DFT results

BaCaSn$_2$O$_6$ [P4/mmm] | r2SCAN (remark: doubtful) | orientationally averaged effective hole mass (harmonic average) 1.736 mₑ
CaGe$_2$ [I4/mmm] | PBE | longitudinal sound velocity v$_l$ (polycrystalline) 3.992 km/s | polycrystalline transverse sound velocity 1.936 km/s | Debye temperature from elastic constants 229.9 K
β-Fe$_2$PO$_5$, (001) biaxial strain, ε = -2% | MACE-MPA-0 (machine-learned potential) | elastic strain energy 6.921 meV atom⁻¹ | mean in-plane stress σ$_∥$ (positive = tensile) -4.892 GPa
ScLiSTe [Pmm2] | r2SCAN | average volume per atom 22.6 Å^3/atom
Cd$_2$SeTe [P-4m2], (001) biaxial strain, ε = +1% | Stillinger-Weber (force field) | elastic strain energy 1.393 meV atom⁻¹ | mean in-plane stress σ$_∥$ (positive = tensile) 0.720 GPa
rutile NiF$_2$ | r2SCAN | average volume per atom 11.0 Å^3/atom [lab value: volume = 11.12 Å³/atom (diffraction)]
Hf$_2$W$_2$N$_5$ [C2/m], (001) biaxial strain, ε = +4.5% | PET-OMat-S (machine-learned potential) | elastic strain energy 60.22 meV atom⁻¹ | mean in-plane stress σ$_∥$ (positive = tensile) 17.61 GPa
Ga2AlN3 [P3m1], +1% biaxial strain in the (11-20) plane | PET-OMAD-S (machine-learned potential) | average volume per atom 11.2 Å^3/atom
Na$_3$Cu$_2$ [P4/mmm], P = 2 GPa | PBEsol | unit-cell edge length a 3.585 Å | c-axis lattice parameter 15.74 Å | ρ 3.220 g/cc | average nearest-neighbor distance 2.749 Å | first-shell ⟨d⟩ at the Cu site 2.848 Å
ThRu2 [Fd-3m], -1% biaxial strain in the (001) plane | r2SCAN | elastic strain energy 0.081 meV atom⁻¹ | mean in-plane stress σ$_∥$ (positive = tensile) -0.233 GPa
BaTiNi$_2$Sb$_2$ [R3m], uniaxial strain ε = -1% along [0001] | PBEsol | unit-cell edge length a 4.271 Å | c-axis lattice parameter 24.90 Å | ρ 6.916 g/cc | average nearest-neighbor distance 2.544 Å | distance from nickel to the closest atom in its first coordination shell 2.245 Å | largest Ni–ligand distance in the first coordination shell 2.608 Å
CaCsIBr2 [#123] | r²SCAN+D3(BJ) | theoretical band gap 4.80 eV
CaHgBi [F-43m] | r2SCAN (remark: without LO-TO splitting) | highest phonon wavenumber at q = 0 (without LO–TO splitting) 138 1/cm
Tb$_2$CoGe$_3$ [P6/mmm] | PBE | average volume per atom 19.9 Å^3/atom
Ni$_3$Cu$_5$ [P2/m] | LDA (remark: doubtful: it includes the strain energy of another functional's geometry) | formation energy 0.06 eV/atom
CdZn$_2$In$_2$O$_6$ [R3m] | MACE-MPA-0+D3(BJ) (machine-learned potential) | average volume per atom 13.8 Å^3/atom